ZnGeBr<sub>6</sub>, sheet
functional: GGA-PBEsol
a: 6.420 Å
average nearest-neighbor distance: 2.504 Å
thickness between the outermost atoms: 2.915 Å

W<sub>3</sub>TaS<sub>6</sub>Te<sub>2</sub> in P3m1, trigonal
functional: PBE+D3(BJ)
a: 3.231 Å
c-axis length: 25.29 Å
density: 8.572 g cm⁻³
average nearest-neighbor distance: 2.484 Å
minimum first-shell distance around S: 2.405 Å
first-shell S bond distance (max.): 2.430 Å

Au4InBi in R3, +3% uniaxial strain along [0001]
functional: GGA-PBEsol
a: 5.490 Å
c-axis length: 13.97 Å
density: 15.19 g cm⁻³
average nearest-neighbor distance: 2.864 Å
minimum first-shell distance around In: 2.961 Å
mean ε<sub>trans</sub>: -1.221 %

SnTiO3 in Amm2, at 2.5 GPa
functional: GGA-PBEsol
a: 3.830 Å
b-axis lattice constant: 5.563 Å
c-axis length: 5.701 Å
density: 5.866 g cm⁻³
average nearest-neighbor distance: 1.927 Å
first-shell Sn bond distance (max.): 2.477 Å

GeSi<sub>3</sub> in R3m, rhombohedral, biaxially strained by -2% in the (0001) plane
functional: GGA-PBEsol
a: 3.811 Å
c-axis length: 19.21 Å
density: 3.235 g cm⁻³
average nearest-neighbor distance: 2.347 Å
minimum first-shell distance around Si: 2.339 Å
first-shell Si bond distance (max.): 2.404 Å

B<sub>2</sub>NP in R3m, rhombohedral, biaxially strained by -2.4% in the (0001) plane
functional: DFT-LDA
a: 2.807 Å
c-axis length: 14.45 Å
density: 3.367 g cm⁻³
average nearest-neighbor distance: 1.656 Å
minimum first-shell distance around B: 1.561 Å
first-shell B bond distance (max.): 1.959 Å

NiRb<sub>3</sub>F<sub>5</sub> in P4/mbm, tetragonal
functional: PBE+U
a: 7.509 Å
c-axis length: 6.491 Å

SnSi<sub>7</sub>C<sub>8</sub> in R3m, rhombohedral, biaxially strained by +3% in the (0001) plane
functional: GGA-PBE
a: 3.251 Å
c-axis length: 61.83 Å
density: 3.620 g cm⁻³
average nearest-neighbor distance: 1.912 Å
minimum first-shell distance around Si: 1.857 Å
first-shell Si bond distance (max.): 1.975 Å

NiPdCo<sub>5</sub> in Cm, monoclinic, biaxially strained by +1% in the (001) plane
functional: GGA-PBE
a: 8.512 Å
b-axis lattice constant: 2.579 Å
c-axis length: 7.482 Å
density: 9.327 g cm⁻³
average nearest-neighbor distance: 2.468 Å
minimum first-shell distance around Pd: 2.571 Å

Ag2CO3 in P21/m
functional: GGA-PBEsol
a: 3.140 Å
b-axis lattice constant: 9.584 Å
c-axis length: 4.948 Å
density: 6.180 g cm⁻³
average nearest-neighbor distance: 1.587 Å
β angle of the conventional unit cell: 95.71 degrees
experiment: a = 4.852, b = 9.553, c = 3.255 Å (diffraction structure refinement, on the paper's own axes), density = 6.077 g/cm³ (given as specific gravity)

ZnAgCa in C2/m, monoclinic, biaxially strained by +0.75% in the (001) plane
functional: GGA-PBEsol
a: 10.63 Å
b-axis lattice constant: 4.586 Å
c-axis length: 7.207 Å
density: 5.540 g cm⁻³
average nearest-neighbor distance: 2.783 Å
minimum first-shell distance around Ca: 3.122 Å

TiHfSrBaO<sub>6</sub> in Pmmm, orthorhombic
functional: GGA-PBEsol
a: 4.053 Å
b-axis lattice constant: 5.687 Å
c-axis length: 5.691 Å
density: 6.928 g cm⁻³
average nearest-neighbor distance: 2.153 Å
minimum first-shell distance around O: 1.954 Å